First-principles data

LDA gives SnSi5Ge6 (Pm) (uniaxial strain ε = +1.6% along [100]) (remark: doubtful: the gap is so narrow that the bands may be inverted) a hole effective mass (harmonic mean over directions) of 0.116 m0.
SevenNet-0+D3(BJ) (machine-learned potential) gives Sb4S3Te3 (C2/m) (uniaxial strain ε = +1.2% along [001]) a volume of 28.4 Å^3/atom.
As measured, RbBr (NaCl structure, Fm-3m) has an electronic permittivity of 2.33 (square of refractive index). As measured, RbBr (rock-salt, Fm-3m) has a refractive index of 1.5483 (at 656 nm). PBEsol+D3(BJ) gives rubidium bromide (Pm-3m) an average high-frequency dielectric constant of 3.119, a directionally averaged long-wavelength refractive index of 1.766 and a Δn (ne − no) of 0.000.
When BP (F-43m) is measured, the volume is 11.77 Å³/atom (diffraction). MACE-MPA-0 (machine-learned potential) predicts that zinc-blende BP (F-43m) has a volume of 11.6 Å^3/atom.
PBEsol gives ReVNb2 (P2/m) (uniaxial strain ε = +1% along [010]) a lattice parameter a of 2.740 angstrom, a unit-cell edge length b of 4.469 angstrom, a cell parameter along the c axis of 5.170 angstrom, a mass density of 11.29 g/cc, a mean distance to the closest neighbouring atom of 2.687 angstrom and a minimum first-shell distance around Re of 2.691 angstrom.
When unstrained NiWO4 (wolframite, P2/c) is measured, the band gap is 2.97 eV. mBJ gives wolframite nickel tungsten oxide (-3.6% [001] uniaxial strain, lateral dimensions fixed) a theoretical band gap Eg of 2.83 eV.
r²SCAN gives GeGaSb3Te7 (P3m1) (remark: doubtful: it includes the strain energy of another functional's geometry) a formation energy from the elements of -0.12 eV per atom.
When unstrained Bi2Te3 (R-3m) is measured, the highest zone-centre phonon is 132.1 cm⁻¹ (Raman). PBE+D3(BJ) predicts that Bi2Te3 (R-3m) (+2.4% biaxial strain in the (0001) plane, other dimensions held) (remark: without LO-TO splitting) has a top zone-centre optical mode of 133 cm^-1.
bond-order (force field) predicts that Cd2SeTe (Cm) (+1% biaxial strain in the (001) plane) has a volume of 31.0 Å^3/atom.
PET-OMat-S (machine-learned potential) gives Ti8Ge7C (F-43m) a formation energy from the elements of 0.31 eV per atom.
PBE gives AuTe2I (Pmma) (uniaxial strain ε = +0.5% along [001]) a total energy per atom referenced to zero strain of 0.080 meV/atom and a stress along the uniaxial loading direction (positive for tension) of 0.161 GPa.
LDA gives In2SSeTe (R3m) a volume of 24.8 Å^3/atom.
PBE predicts that NiPd2RuSi8 (Cm) has a density of states N(E) averaged over approximately EF ± 0.4 eV of 0.268 states/eV per atom.
PBE+D3(BJ) predicts that TaW2MoSe8 (Pmm2) (+2% biaxial strain in the (010) plane, other dimensions held) (remark: doubtful) has a density of states N(E) averaged over approximately EF ± 0.4 eV of 0.252 states/eV per atom.
PBEsol gives MnNbN (I4_1md) (+2% equibiaxial strain in (001)) a volume of 11.5 Å^3/atom.
LDA predicts that In4PbTe3 (I4/mcm) has a theoretical band gap Eg of 0.00 eV.
rSCAN predicts that TiSi6C7 (R3m) (uniaxial strain ε = +0.75% along [0001]) has a theoretical minimum direct band gap of 1.651 eV.
LAK predicts that Heusler SnAg2Li has a density of states N(E) averaged over approximately EF ± 0.2 eV of 0.248 states/eV per atom and a ⟨vF⟩ of 11.46 10⁵ m/s.
In experiments on ZnS (R3m), the volume is 19.85 Å³/atom (15-layer polytype, diffraction). r²SCAN gives 15R-zinc monosulfide a volume of 19.6 Å^3/atom.
MACE-MPA-0 (machine-learned potential) predicts that GeV2C2Sn (P3m1) has an elastic modulus C44 of 31.77 GPa.
PBE gives ditantalum pentoxide (Cmmm) a lowest q = 0 optical phonon frequency ν_opt (minus sign if imaginary) of -33.06 cm^-1.
PBE gives NbTaAl2O8 (Cm) (-3% equibiaxial strain in (001)) a theoretical minimum direct band gap of 3.520 eV.
PBE gives PbSnBi2 (P3m1) a formation energy from the elements of 0.08 eV per atom.
PBEsol+D3 gives In4Se3S (P-3m1) (P-3m1 ordering, 17% unlike pairs) a hole effective mass (harmonic mean over directions) of 0.143 m0.